Calculated properties

We ran DFT-PBEsol on an indium atom occupying a tin lattice site (site 2 of 2) in Cd1 O6 Sn2 Zn1 [R3] (1 in every 8 substituted) and found that its lattice constant a is 5.418 Å, its lattice constant c is 14.35 Å, its mean distance between the dopant and its 6 nearest neighbours is 2.173 Å and its per-atom volume change ΔV/V$_0$ is 0.073 %. When In1 P1 S4 [I$\bar{4}$] is calculated with DFT-PBEsol, the lattice constant a is 5.649 Å and the lattice constant c is 8.962 Å. Experimentally, it has a = 5.623, c = 9.058 Å (diffraction). We ran rev-vdW-DF2 on Mo1 Te4 Ti1 [P$\bar{6}$m2] and found that its lattice constant a is 3.637 Å and its lattice constant c is 13.79 Å. When palladium on a lattice site in Cu (1 in every 27 substituted) is calculated with DFT-PBEsol, the lattice constant a is 3.582 Å, the mean distance between the dopant and its 12 nearest neighbours is 2.562 Å and the per-atom volume change ΔV/V$_0$ is 1.376 %. When a silicon atom occupying a phosphorus lattice site in Ca1 P2 Zn2 [C2/m] (biaxial ε$_∥$ = +1.5% on (11$\bar{2}$0), 8.33% Si) is calculated with DFT-PBEsol, the lattice constant a is 7.009 Å, the b is 3.960 Å, the lattice constant c is 6.833 Å, the mean distance between the dopant and its 4 nearest neighbours is 2.433 Å and the per-atom volume change ΔV/V$_0$ is 0.022 %. We ran DFT-PBE on Ni1 Pd1 Si2 [P2$_1$] and found that its lattice constant a is 4.531 Å, its b is 4.921 Å, its lattice constant c is 4.698 Å, its density ρ is 7.021 g/cm³, its average nearest-neighbour interatomic distance is 2.425 Å and its β angle of the conventional unit cell is 92.37 degrees. When YNi2B2C [I4/mmm] is calculated with DFT-PBEsol, the lattice constant a is 3.507 Å and the lattice constant c is 10.30 Å. As measured, YNi2B2C (I4/mmm) has a = 3.533 Å (298 K). We ran DFT-r2SCAN on a zirconium atom occupying a scandium lattice site (site 1 of 2) in Ga1 O6 Sc3 [R$\bar{3}$] (1 in every 12 substituted) and found that its lattice constant a is 5.268 Å, its lattice constant c is 14.64 Å, its mean distance between the dopant and its 6 nearest neighbours is 2.116 Å and its per-atom volume change ΔV/V$_0$ is 0.844 %. When a gallium atom occupying an aluminum lattice site in Al1 N1 (1 in every 18 substituted) is calculated with DFT-PBEsol, the lattice constant a is 3.117 Å, the lattice constant c is 4.997 Å, the mean distance between the dopant and its 4 nearest neighbours is 1.943 Å and the per-atom volume change ΔV/V$_0$ is 0.488 %. We ran DFT-r2SCAN on Mg1 Na1 P1 [Cmc2$_1$] and found that its lattice constant a is 4.292 Å, its b is 7.431 Å, its lattice constant c is 9.341 Å, its density ρ is 1.745 g/cm³, its average nearest-neighbour interatomic distance is 2.648 Å and its average bond length from P to its 3 closest atoms is 2.501 Å. When F substituting for O (site 1 of 2) in BaZrO3 [I4/mcm] (1 in 18) is calculated with DFT-PBEsol, the lattice constant a is 5.926 Å, the lattice constant c is 8.429 Å, the mean distance between the dopant and its 2 nearest neighbours is 2.246 Å and the per-atom volume change ΔV/V$_0$ is 0.611 %. When CrCl3 [P3212] is calculated with rev-vdW-DF2, the lattice constant a is 5.941 Å, the lattice constant c is 18.49 Å, the density ρ is 2.791 g/cm³, the average nearest-neighbour interatomic distance is 2.340 Å and the mean interlayer distance is 6.163 Å. In the lab, CrCl3 (P3212) shows a = 6, c = 17.3 Å (hexagonal CrCl3 type). In the lab, CrCl3 (hexagonal) shows a density of 2.87 g/cm³ (298 K). We ran DFT-PBEsol on Pd1 Te1 [P4$_2$/m] and found that its lattice constant a is 7.144 Å and its lattice constant c is 7.415 Å. When Si2 Ta1 Ti1 [P$\bar{6}$m2] is calculated with DFT-PBEsol, the lattice constant a is 2.910 Å, the lattice constant c is 8.272 Å, the density ρ is 7.802 g/cm³, the average nearest-neighbour interatomic distance is 2.651 Å and the shortest interatomic contact is 2.637 Å. When Zr substituting for Hf in HfVSi [P4/nmm] (25% Zr) is calculated with DFT-r2SCAN, the lattice constant a is 3.653 Å, the lattice constant c is 7.168 Å, the mean distance between the dopant and its 5 nearest neighbours is 2.733 Å and the per-atom volume change ΔV/V$_0$ is 0.802 %. When Li2 O4 Sn1 Zn1 [C2/m] is calculated with DFT-PBE, the lattice constant a is 10.11 Å, the b is 3.122 Å, the lattice constant c is 5.342 Å and the β angle of the conventional unit cell is 101.5 degrees. We ran DFT-PBEsol on a zirconium atom occupying a titanium lattice site (next to 6 N) in C1 N1 Ti2 [Pmmm] (x_Zr = 4.17%) and found that its lattice constant a is 3.021 Å, its b is 4.259 Å, its lattice constant c is 9.058 Å, its mean distance between the dopant and its 6 nearest neighbours is 2.179 Å and its per-atom volume change ΔV/V$_0$ is 1.243 %. We ran DFT-PBEsol on F6 Ni1 Rb2 [Fm$\bar{3}$m] and found that its lattice constant a is 8.395 Å, its density ρ is 3.858 g/cm³, its average nearest-neighbour interatomic distance is 2.055 Å and its shortest interatomic contact is 1.790 Å. When it is measured, a = 8.45 Å (cubic). When P substituting for C (site 5 of 5) in Sn2Si3C5 [P3m1] (1 in 15) is calculated with DFT-PBE, the lattice constant a is 3.344 Å, the lattice constant c is 13.70 Å, the mean distance between the dopant and its 4 nearest neighbours is 2.262 Å and the per-atom volume change ΔV/V$_0$ is 3.658 %. We ran DFT-PBEsol on Al4 Co3 [C2/m] and found that its lattice constant a is 11.07 Å, its b is 3.865 Å, its lattice constant c is 4.783 Å, its density ρ is 4.908 g/cm³, its average nearest-neighbour interatomic distance is 2.375 Å and its β angle of the conventional unit cell is 109.7 degrees. When Ba2 Mn1 O6 Sn1 [P$\bar{3}$m1] is calculated with DFT-PBE, the lattice constant a is 5.885 Å, the lattice constant c is 5.267 Å, the density ρ is 5.721 g/cm³, the average nearest-neighbour interatomic distance is 2.140 Å and the average bond length from Ba to its 9 closest atoms is 2.918 Å. When Mo3 Re1 S4 Te4 [Pm] is calculated with PBE+D3(BJ), the lattice constant a is 5.721 Å, the b is 3.284 Å and the lattice constant c is 13.02 Å. When a tungsten atom occupying a niobium lattice site in Mo1 Nb1 S4 [P$\bar{6}$m2] (+3% (0001) epitaxial strain, dopant fraction 1/4) is calculated with PBE+D3(BJ), the lattice constant a is 3.323 Å, the lattice constant c is 11.86 Å, the mean distance between the dopant and its 6 nearest neighbours is 2.431 Å and the per-atom volume change ΔV/V$_0$ is -0.221 %. When a sheet of Cd2AsPSe6 is calculated with DFT-PBEsol, the lattice constant a is 6.512 Å and the thickness excluding van der Waals radii is 3.563 Å. We ran DFT-PBEsol on an arsenic atom occupying a silicon lattice site (site 2 of 2) in Si4 Ta1 Ti3 [Pmmm] (x_As = 12.5%) and found that its lattice constant a is 3.550 Å, its b is 4.481 Å, its lattice constant c is 7.435 Å, its mean distance between the dopant and its 12 nearest neighbours is 2.792 Å and its per-atom volume change ΔV/V$_0$ is 2.070 %. When a chlorine atom occupying a selenium lattice site in Se2 Si1 [Ibam] (x_Cl = 6.25%) is calculated with PBE+D3(BJ), the lattice constant a is 5.661 Å, the b is 9.691 Å, the lattice constant c is 5.819 Å, the mean distance between the dopant and its 2 nearest neighbours is 2.340 Å and the per-atom volume change ΔV/V$_0$ is -1.359 %. We ran DFT-PBE on InGaSTe [C2] and found that its lattice constant a is 10.66 Å, its b is 8.480 Å, its lattice constant c is 6.605 Å, its density ρ is 4.799 g/cm³, its average nearest-neighbour interatomic distance is 2.622 Å and its β angle of the conventional unit cell is 127.1 degrees. We ran DFT-PBE on Se1 Zn1 [P6$_4$22] and found that its lattice constant a is 4.011 Å and its lattice constant c is 9.130 Å. When a nickel atom occupying a manganese lattice site in Co2 Mn1 [P$\bar{3}$m1] (1 in every 9 substituted) is calculated with DFT (LDA), the lattice constant a is 2.394 Å, the lattice constant c is 5.874 Å, the mean distance between the dopant and its 12 nearest neighbours is 2.404 Å and the per-atom volume change ΔV/V$_0$ is -0.084 %. When In2 S4 Zn1 [I4$_1$/amd] is calculated with DFT-PBEsol, the lattice constant a is 7.483 Å and the lattice constant c is 10.59 Å. We ran DFT-PBEsol on a scandium atom occupying an yttrium lattice site (next to 4 Mg and 8 Y) in Mg1 Y2 [R32] (1 in every 16 substituted) and found that its lattice constant a is 5.889 Å, its lattice constant c is 16.71 Å, its mean distance between the dopant and its 12 nearest neighbours is 3.371 Å and its per-atom volume change ΔV/V$_0$ is -1.167 %. We ran DFT-r2SCAN on C5 Si4 Sn1 [I$\bar{4}$m2] and found that its lattice constant a is 3.169 Å, its lattice constant c is 22.58 Å, its density ρ is 4.263 g/cm³, its average nearest-neighbour interatomic distance is 1.923 Å and its average bond length from Si to its 4 closest atoms is 1.906 Å.